First-principles data

- MnTaO4 (space group P-1, No. 2): Boltzmann equation in r2SCAN (remark: without scattering by spins) ratio of the lattice thermal conductivity in r2SCAN at 300 K in the best direction to that in the worst 2.11, lattice thermal conductivity in r2SCAN at 300 K in the worst direction 5.13 W/(m K), mean lattice thermal conductivity at 300 K by the Boltzmann equation in r2SCAN 8.18 W/(m K)
- Mg2GeSiN4 (space group I-4, No. 82): G₀W₀@r2SCAN (with r2SCAN's spin-orbit coupling added) theoretical least direct gap by G0W0 with spin-orbit coupling 5.51 eV, theoretical excess of the least direct gap over the band gap by G0W0 with spin-orbit coupling 0.11 eV
- Pd3Ge2 (space group Cmcm, No. 63): r2SCAN+rVV10 ratio of the second-greatest to the greatest of the three principal plasma energies 0.65, share of sunlight that a flat surface absorbs 37 %, transmittance of daylight through a film 10 nm thick 26 %, plasmonic quality −ε1/ε2 at 633 nm 0.20, reflectance at 633 nm 58 %, contrast of the reflectance between polarisations at 633 nm 15 points
- Ga4Al2O9 (space group P-3c1, No. 165): r2SCAN theoretical band gap 4.49 eV
- α-iron, (111) slab: r2SCAN+rVV10 work function 3.85 eV [lab value: work function 4.81 eV ((111) face)]
- D019 MoIr3, (0001) slab: r2SCAN surface energy 2.72 J/m²
- SrO3 (space group Aea2, No. 41): r2SCANh theoretical band gap 4.02 eV
- Pr3NiGa (space group Pmc21), spin-orbit: if heavy: r2SCAN phonon-limited resistivity at 300 K along the best direction 175.52 μΩ cm, ratio of the highest to the lowest resistivity by direction 1.39, phonon-limited resistivity at 77 K by Ziman's formula in r2SCAN, with any correction for spin-orbit coupling 45.42 μΩ cm, rise of the phonon-limited resistivity with temperature at 300 K in r2SCAN, with any correction for spin-orbit coupling 0.341 % per K, Drude lifetime of the electrons at 300 K in r2SCAN, with any correction for spin-orbit coupling 4.0 fs, plasma energy in r2SCAN, with any correction for spin-orbit coupling 2.44 eV
- CaLaGa3OS6 (space group P21, No. 4), (10-2) slab: r2SCAN+rVV10 surface energy 0.81 J/m²
- tetradymite-type Bi2TeSe2: r2SCAN's bands fitted to HSE06's (with spin-orbit coupling) band gap of the bands used, in HSE06 with spin-orbit coupling 0.19 eV
- HgBeSe2 (space group I-42d, No. 122): strained cells' levels (r2SCAN, without spin-orbit coupling) holes' deformation potential 1.5 eV
- Ti6Al2C (space group P-3m1, No. 164): r2SCAN, from the Fermi surface mean plasma frequency 1.95 eV
- Sc2OI3 (space group C2/m), (100) surface: r2SCAN+rVV10 ionization potential 4.48 eV
- HgIn4Te3 (space group P2/c, No. 13): Boltzmann equation in r2SCAN+rVV10 mean width of the phonons, as a share of their frequency, at 300 K by the Boltzmann equation in r2SCAN 7.51 %
- ferroelectric perovskite cadmium titanate (space group Pna21, No. 33): HSE06 net moment 0.00 μB per atom
- CuHg2Se3 (space group Imm2, No. 44), element: Se: r2SCAN, initial state alone mean initial-state estimate of the Se 3d5/2 binding energy 53.33 eV, range of the initial-state estimates of Se 3d5/2 over the sites 0.09 eV
- CdMnAl4Se8 (space group P-4, No. 81): r2SCAN+rVV10 volume 25.1 Å³ per atom
- Zr3Ag4 (space group I4/mmm, No. 139), (112) slab: r2SCAN surface energy 1.57 J/m²
- Sc10As3Te3 (space group P-62m, No. 189): r2SCAN bulk modulus 85 GPa
- Pr2Zn3Ge6 (space group Cmcm, No. 63): r2SCAN ratio of the second-greatest to the greatest of the three principal plasma energies 0.95, share of sunlight that a flat surface absorbs 44 %, transmittance of daylight through a film 10 nm thick 16 %, plasmonic quality −ε1/ε2 at 633 nm 0.00, reflectance at 633 nm 54 %, contrast of the reflectance between polarisations at 633 nm 7 points
- MnCo2Al4 (space group P4/mmm, No. 123), (113) slab: r2SCAN surface energy 2.04 J/m²
- SrCo2In9 (space group P6/mmm, No. 191): anisotropic Eliashberg theory in r2SCAN superconducting temperature by anisotropic Eliashberg theory in r2SCAN, with any correction for spin-orbit coupling 0.0 K
- Ag5Au4Sn (space group P-1), (10-2) surface: r2SCAN surface energy 0.79 J/m²
- SrC2O2N2 (space group R3c): Boltzmann equation in r2SCAN mean width of the phonons, as a share of their frequency, at 300 K by the Boltzmann equation in r2SCAN 8.86 %
- Gd3MgO (space group Pm-3m, No. 221): r2SCAN volume 23.3 Å³ per atom
- LiMg2InTe4 (space group I-42m): full matrix elements in PBEsol, on HSE06's bands electron mobility from full matrix elements 110 cm²/(V s)
- Fe3Co4Ge (space group R-3m), (0001) surface: r2SCAN work function 4.61 eV
- Ba3Ir(CN)3 (space group P63/m, No. 176): Boltzmann equation in r2SCAN share of the lattice thermal conductivity that is tunnelling between modes at 300 K by the Boltzmann equation in r2SCAN 8.21 %, ratio of the best direction's lattice thermal conductivity to the worst's at 300 K by the Boltzmann equation in r2SCAN 1.85, lattice thermal conductivity in its worst direction at 300 K by the Boltzmann equation in r2SCAN 1.54 W/(m K), mean width of the phonons, as a share of their frequency, at 300 K by the Boltzmann equation in r2SCAN 3.65 %, mean lattice thermal conductivity at 300 K by the Boltzmann equation in r2SCAN 1.98 W/(m K)
- BaPd2As2 (space group P4/mmm), (103) surface: r2SCAN work function 3.47 eV
- hafnium tritelluride (HfTe3) (space group P21/m, No. 11): the RPA on the rivals' mixture (on r2SCAN's orbitals) energy above the rivals' mixture by the RPA 19 meV per atom
- monocalcium aluminate (CaAl2O4) (space group Cmcm, No. 63): r2SCAN theoretical band gap 5.35 eV
- Ta4FeGe (space group P4/mcc, No. 124): r2SCAN net moment 0.00 μB per atom